We ran SCAN on V2W3N5 (P-6m2) and found that its volume is 9.5 Å³/atom. We ran r²SCAN on rhombohedral Mg₂LaTaSe₆ (R-3) and found that its volume is 26.0 Å³/atom. When CuF3 (C2/m) is calculated with r2SCAN+rVV10, the volume is 11.8 Å³/atom. When Ag2InAlS2Se2 (P1) is calculated with rev-vdW-DF2, the volume is 24.9 Å³/atom. When monoclinic MoNbRuCu (P2/m) is calculated with BEEF-vdW, the volume is 15.0 Å³/atom. We ran r²SCAN on rhombohedral Li₃BaSr₂P₃ (R32) and found that its volume is 23.5 Å³/atom. Experiment gives SiS2 (Ibam) a volume of 24.96 Å³/atom (diffraction). We ran r2SCAN+D3(BJ) on orthorhombic SiS₂ and found that its volume is 24.1 Å³/atom. When AgNbO3 (Pbcm) is measured, the volume is 12.15 Å³/atom (292 K, diffraction). We ran GGA-PBEsol on tetragonal AgNbO₃ (P4mm) and found that its volume is 12.4 Å³/atom. When orthorhombic In₂STe₂ (Imm2) is calculated with r²SCAN, the volume is 34.0 Å³/atom. We ran r2SCAN+D3(BJ) on Nb3MoS8 (R3m) (-3% biaxial strain in the (0001) plane) and found that its volume is 18.0 Å³/atom. We ran MACE-MPA-0 (machine-learned potential) on orthorhombic SrMgS₄ (I222) and found that its volume is 22.7 Å³/atom. We ran GGA-PBEsol on rhombohedral Ti₂GeC (R3m) and found that its volume is 13.0 Å³/atom. Measurements on YSe (Fm-3m) find a volume of 23.76 Å³/atom (diffraction). When rock-salt YSe (Fm-3m) is calculated with PET-OMat-S (machine-learned potential), the volume is 24.0 Å³/atom. When monoclinic NaK₂Rb₂F₅ (C2/m) is calculated with PET-MAD-S 1.6+D3(BJ) (machine-learned potential), the volume is 18.4 Å³/atom. When Ga3Al2N4P (Cm) is calculated with GGA-PBEsol, the volume is 12.4 Å³/atom. When V3Mo2Rh (P4/mmm) is calculated with PET-OMAD-S (machine-learned potential), the volume is 13.8 Å³/atom. In the lab, unstrained InAs (F-43m) shows a volume of 27.79 Å³/atom (diffraction). When wurtzite InAs (P63mc) (-0.8% uniaxial strain along [0001]) is calculated with GFN1-xTB (tight binding), the volume is 28.0 Å³/atom. We ran HSE on monoclinic Fr₂Ga₂Bi₂O (C2/m) and found that its volume is 33.8 Å³/atom. When CdSiP2 (I-42d) is calculated with PBEsol+D3, the volume is 20.5 Å³/atom. When monoclinic NbOClBr₂ (C2) is calculated with optB88-vdW, the volume is 24.1 Å³/atom. We ran r2SCAN+D3(BJ) on trigonal Sn₃Se₄Te₂ (P3m1) and found that its volume is 28.3 Å³/atom. We ran r2SCAN+D3(BJ)-ATM on Bi2Si2O7 (C2/m) (at 6 GPa) and found that its volume is 12.7 Å³/atom. When unstrained AgInO2 (R-3m) is measured, the volume is 14.63 Å³/atom (diffraction). We ran PET-OMat-S (machine-learned potential) on delafossite AgInO₂ (uniaxial [1-100] strain of +2.4%) and found that its volume is 15.6 Å³/atom. When A15 V₃Ga (Pm-3n) (-1.5% isotropic strain within the (001) plane) is calculated with GGA-PBEsol, the volume is 13.1 Å³/atom.